[r²SCAN] O2PbSr (#164): volume = 17.2 Å³/atom
[GGA-PBEsol] Al4PdSc5 (#123): volume = 18.5 Å³/atom
[PET-OMat-S+D3(BJ) (machine-learned potential)] BrIKRb (#123), biaxially strained by +0.8% in the (110) plane: volume = 43.1 Å³/atom
[CHGNet 0.3.0 (machine-learned potential)] Fe2AlB2 (Cmmm): volume = 9.1 Å³/atom; vs measured: volume = 9.28 Å³/atom (diffraction)